How well do first-principles methods describe RbSmO2 (R-3m)?

### Lattice constant a
| source | value | notes |
|---|---|---|
| DFT (PBEsol) | 3.557 Å | calculated |
| measured | 3.595 Å | diffraction |

### Volume
| source | value | notes |
|---|---|---|
| r²SCAN+rVV10 | 17.98 Å³/atom | calculated |
| DFT (PBEsol) | 17.6 Å³/atom | calculated |
| DFT (r2SCAN) | 18.17 Å³/atom | calculated |
| DFT (PBE) | 18.61 Å³/atom | calculated |
| MACE-MPA-0 (machine-learned potential) | 18.71 Å³/atom | calculated |
| measured | 18.23 Å³/atom | diffraction |

### Lattice constant c
| source | value | notes |
|---|---|---|
| DFT (PBEsol) | 19.28 Å | calculated |
| measured | 19.55 Å | diffraction |